crystal; space group; case; method; remark; result; observed
Pb2TeSe; #166; temperature: 900, bands: hse06, carriers: electrons, doping: 19; strained cells' stresses (r2SCAN+rVV10); -; longitudinal modulus M passed to AMSET 87 GPa; -
Te3Se; #152; wavelength: 940, thickness: 600, diameter: 5, bias: 1.2, gap: HSE06, bands: hse06; a photodiode's simulation (drift-diffusion, with HSE06's gap and carriers and r2SCAN+rVV10's spectrum); -; "photodetector bandwidth 62.04 GHz; QE at 940 nm 100 %; bandwidth-efficiency product 62.03 GHz; saturation photocurrent density 19598.1 A/cm²"; -
Ga4Si; I4/m; -; r²SCAN; -; cell volume per atom 17.5 Å3/atom; -
magnesium bismuthate (Bi2MgO6); #136; -; HSE06; -; "calculated smallest valence-to-conduction band separation at the same k-point 1.04 eV; calculated SOC-corrected band gap 1.09 eV"; band gap = 1.66 eV (trirutile, powder, UV-Vis diffuse reflectance), band gap = 1.61 eV (trirutile)
BiNd2; #139; -; r2SCAN+rVV10; -; "largest principal value of the plasma frequency tensor 3.26 eV; range of the plasma energy ħω_p over all directions (highest minus lowest) 1.35 eV"; -
HfBi2O4S; #7; -; r2SCAN+rVV10; -; formation energy per atom -2.11 eV/atom; -
GeClF2; I4/mcm; -; r2SCAN+rVV10; -; "density 3.40 g/cc; decomposition energy ΔEd (compound minus competing phases) 263 meV per atom; cohesion energy 3.55 eV/atom; D(EF) 0.15 per eV per atom"; -
HgCs2Ge; #63; (110) slab; r²SCAN; -; specific surface energy 0.23 J/m2; -
TmO2H2Cl; #62; -; r2SCAN+D4; -; cell volume per atom 11.3 Å3/atom; volume = 11.57 Å³/atom (140 K, diffraction)
LaF2; P63/mmc; -; HSE06+D3; -; "position of the strongest Raman peak (HSE06) 407 cm⁻¹; Raman scattering efficiency of the strongest peak above 50 cm⁻¹ (HSE06) 160.6 10⁻⁹ per cm and steradian; HSE06 Raman efficiency summed over all non-longitudinal modes above 50 cm⁻¹ 251.6 10⁻⁹ per cm and steradian; area of the most intense Raman band as a percentage of the total spectral area (HSE06) 64 %; highest Γ-point phonon frequency without LO–TO splitting (HSE06) 422 cm⁻¹"; -
Zr3Ba4O10; #139; -; r²SCAN; -; K0 138 GPa; -
Pd5P8S2; #14; -; r2SCAN+rVV10; -; "density 5.41 g/cc; decomposition energy ΔEd (compound minus competing phases) 9 meV per atom; cohesion energy 4.27 eV/atom"; -
SnCu6O3; #148; -; r²SCAN; -; formation energy per atom -0.57 eV/atom; -
K2Cu3Se4O12; #2; -; r²SCAN; the magnetic order is undecided; net spin moment 0.05 Bohr magnetons per atom; -
Al4InN5; #119; temperature: 300; HSE06; -; c-axis κl at T = 300 K obtained by solving the BTE at the HSE06 level 42.25 W/m·K; -
lead molybdate (PbMoO4); #14; -; r²SCAN; -; cell volume per atom 15.2 Å3/atom; PbMoO4 (I41/a): volume = 14.88 Å³/atom (diffraction)
PbAs2O6; #162; -; r2SCAN+rVV10; -; net spin moment 0.00 Bohr magnetons per atom; -
calcium stannate (CaSnO3); #62; -; r²SCAN; -; formation energy per atom -2.50 eV/atom; -
GaTeCl; #58; -; HSE06+D3; -; cell volume per atom 27.8 Å3/atom; volume = 28.80 Å³/atom (diffraction)
ScBiCl6; #146; -; r²SCAN; -; K0 9 GPa; -
WTiO5; #14; -; r²SCAN; -; "density 6.58 g/cc; decomposition energy ΔEd (compound minus competing phases) 29 meV per atom; cohesion energy 6.56 eV/atom"; -
PdH; Pbam; -; r²SCAN; -; net spin moment 0.00 Bohr magnetons per atom; -
GaSc; #221; spin-orbit: if heavy; r2SCAN with the coupling to phonons; -; r2SCAN electronic specific heat coefficient γ, including any spin-orbit correction 2.28 mJ/(mol K²); -
Pt4Te3Se; #160; -; r2SCAN+D4; -; formation energy per atom -0.35 eV/atom; -
BaHo2PdO5; Pnma; -; r²SCAN; -; K0 125 GPa; -
Sc4SiB4S; P-6m2; -; r²SCAN; -; "G-modulus 119 GPa; elastic modulus (E) 280 GPa"; -
AlSb3O6; #4; -; r2SCAN+rVV10; -; cell volume per atom 15.7 Å3/atom; -
ScSi3C3; #12; -; r²SCAN; -; cell volume per atom 12.1 Å3/atom; -
CuLiTe; #120; (101) slab; r²SCAN; -; specific surface energy 0.44 J/m2; -
NaCoPdO4; Imma; -; HSE06; -; calculated smallest valence-to-conduction band separation at the same k-point 2.55 eV; -
Be3P2; Ibam; -; TASK; -; calculated TASK band gap indirectness (E_dir − Eg) 0.04 eV; -
In8TeS7; #160; -; r2SCAN+rVV10 with independent particles and HSE06's gap, at long wavelengths; -; "independent-particle birefringence Δn in the long-wavelength limit 0.142; index of refraction n(λ → ∞) at the independent-particle level 2.61"; -